Calculated properties

DD-RSH-CAM gives the point defect As_Sb (site 4 of 4) in monoclinic Al3PSb2 (space group Pm, monoclinic) (1 in 16) a calculated maximum bandgap in the neighbourhood of the Fermi energy of 1.307 eV and a calculated energy separation between the highest filled and lowest empty states of 1.307 eV.
DD-r2SCANH predicts that monoclinic lutetium monosilicate (space group P21/c, monoclinic) has a calculated maximum bandgap in the neighbourhood of the Fermi energy of 7.750 eV and a calculated energy separation between the highest filled and lowest empty states of 7.750 eV. Experiment gives Lu2SiO5 (C2/c) an optical gap of 6.6 eV (8 K).
LDA gives a sheet of Hf3TiS5Se3 a calculated maximum bandgap in the neighbourhood of the Fermi energy of 0.313 eV and a calculated energy separation between the highest filled and lowest empty states of 0.313 eV.
HISS gives monoclinic SnGe3Si10 (space group Cm, monoclinic) a calculated maximum bandgap in the neighbourhood of the Fermi energy of 1.002 eV and a calculated energy separation between the highest filled and lowest empty states of 1.002 eV.